Simulation summary

Calculations on a C atom (bonded to 3 H and C) of intact adsorbed EtCOOH on bare, unpassivated (110) NiAl (θ = 1.08 nm⁻²) with r²SCAN on r²SCAN+rVV10 geometries yield a Bader charge of C (ground state) of -0.02 e.
Calculations on the gas-phase ion-pair formation e⁻ + Hf(vinyl)Cl3 → Hf(vinyl)Cl2⁺ + Cl⁻ + e⁻ with ωB97M-V//ωB97X-D3(BJ) (remark: not checked against measurements) yield a thermochemical threshold energy at 0 K of 8.58 eV.
Calculations on F on O's site in amorphous In-Ga-Zn oxide (In:Ga:Zn = 10:1:1) (mean over sites) with DD-PBE0 (remark: a learned potential made the glass; not checked against measurements) yield a reaction energy of filling the O vacancy (negative if favourable) (from ½F2, charge +2 when empty and +1 when filled, Fermi level at the conduction band minimum) of -4.50 eV.
Calculations on an In atom (bonded to 6 O at 2.12 to 2.40 Å) in low-density amorphous InGaZnO4 (5.24 g/cm³) (defect-free, melt-quenched sample 2) with HSE06 on r²SCAN geometries (remark: such values missed their lab check, which had only other elements; a learned potential made the glass) yield a quadrupole coupling C_Q of ¹¹⁵In of 243 MHz.
Calculations on the H⁻ + SiH(NiPr2)⁺ ion-pair channel of gas-phase SiH2(NiPr2) under electron impact with B2GP-PLYP-D3(BJ)//ωB97X-D3(BJ) (remark: not checked against measurements) yield a thermochemical threshold energy at 0 K of 9.19 eV.
Calculations on OH⁻ attack on a Ge(SiH3)2F-SiH3 cluster representing SiGe with Ge–Si bond rupture in aqueous medium (3 extra explicit H2O, [etchant] = 1 M, associative pathway) with LC-ωPBE-D3(BJ)/SMD//B3LYP-D4 (remark: this method missed its lab check; the change with temperature is unreliable; ωB97M-V's barriers for Ge and SiGe are far above those from measured etch rates) yield a log10 of the Eyring rate per bond in s⁻¹ (80 °C, 1 mol/L of etchant) of -8.2.
With r²SCAN+rVV10//rev-vdW-DF2, we obtain for an atomic nitrogen overlayer on the silicon-terminated (210) face of HfSi (unit cell with b < c < a) (1.07 nm² of surface per periodic cell) (remark: not checked against measurements; the surface itself rearranges; lies above a mixture of thinner and denser layers in rev-vdW-DF2; may be far too high, as forms that rebuild the surface were set aside) a mean formation energy per adsorbate (15.0 per nm², against N2(g)) of -1.26 eV.
With rev-vdW-DF2, we obtain for gaseous Ti(C5Me5)(C6H13N2)(Me)2 (C6H13N2 has SMILES CCN=C(C)[N-]CC) (from the crystal with space group P212121, 4 formula units per primitive cell, hypothetical packing copied from the Hf analogue) a dipole moment of 3.12 D, a mean Ti-N bond length of 2.152 Å and a mean Ti-C bond length of 2.318 Å.
Calculations on CF3COOH/C54-TiSi2(001), clean surface (undissociated, 0.64 molecules/nm²) with r²SCAN+rVV10 (remark: the thin slab distorts; the surface is metastable, as it has a lower form) yield a shortest bond from adsorbate O to surface Ti of 2.19 Å, a shortest bond from adsorbate C to surface Si of 2.00 Å, a shortest bond from adsorbate O to surface Si of 1.84 Å, a largest change in C-O bond length on adsorption of 0.210 Å, a largest change in C-C bond length on adsorption of -0.020 Å and a largest change in C-F bond length on adsorption of 0.014 Å.
With LDA on r²SCAN+rVV10 geometries, we obtain for a free-standing (100) film of 6 cation layers cut from polar orthorhombic (Pca21) ZrO2 (polar axis c, with 1 HF taken up on each face per 26 Å² cell) (remark: not checked against measurements; sensitive to the arrangement of H) a magnitude of the difference between its faces' vacuum levels of 0.00 eV.
Calculations on Cd on Cu's site in Cu2O [Pn-3m] with HSE06 (remark: spin-orbit coupling matters here, and is left out; a charge may not be stable; this method missed its lab check) yield a transition level above valence band (0/-1) of 1.96 eV and a transition level below conduction band (0/-1) of 0.07 eV.
Calculations on C14 Laves phase Os2Lu with RPBE (remark: not checked against measurements) yield an electron-phonon coupling constant λ of 1.07, a transport electron-phonon coupling constant λ_tr (along a) of 1.06, a transport electron-phonon coupling constant λ_tr (along c) of 1.03 and a logarithmic average phonon energy ω_log of 11.2 meV. When Os2Lu (P63/mmc) is measured, the electron–phonon coupling constant is 0.59 (hexagonal Laves C14, MgZn2-type, by McMillan's formula, heat capacity with McMillan inversion).
Calculations on gaseous AlMe(NHtBu)⁻ (singlet, anion of: (tert-butylamido)(methyl)aluminium) with ωB97X-D3(BJ) yield a Al-C distance (center to ligand) of 2.054 Å, a Al-N distance of 1.867 Å and a C-Al-N angle of 95 degrees.
Calculations on monoclinic (P21/c) ZrO2 with Si on 6.25% of the cation sites (clamped to the polar phase's (001) plane at -1% biaxial strain, in its own lowest orientation, one quasi-random Zr30Si2O64 cell) with r²SCAN+rVV10 (remark: not checked against measurements; the monoclinic phase is strongly distorted) yield a calculated band gap (counting any defect levels) of 4.4 eV.
Calculations on gaseous GaMe(SiMe3) (name: methyl(trimethylsilyl)gallium) with binary-encounter-Bethe (BEB) theory on Hartree-Fock orbitals with an ωB97M-V threshold (remark: not checked against measurements) yield an electron-impact ionization rate coefficient (Maxwellian electrons, kT = 2 eV) of 1.3e-15 m³/s, an electron-impact ionization rate coefficient (Maxwellian electrons, kT = 3 eV) of 6.6e-15 m³/s, an electron-impact ionization rate coefficient (Maxwellian electrons, kT = 5 eV) of 3.2e-14 m³/s and an electron-impact ionization rate coefficient (Maxwellian electrons, kT = 10 eV) of 1.4e-13 m³/s.
Calculations on La_{Al} in α-aluminum(III) oxide (charge +2, spin 1, about C1 symmetry, nucleus: Al with 5 O at 1.78 to 2.01 Å, 2.25 Å from the atom with the most spin, mean of 2 alike) with DD-PBE0 on HSE06 geometries yield a quadrupole coupling eQVzz/h of ²⁷Al of -8.06 MHz and a net spin on the atom (in its Voronoi cell) of -0.007 electrons.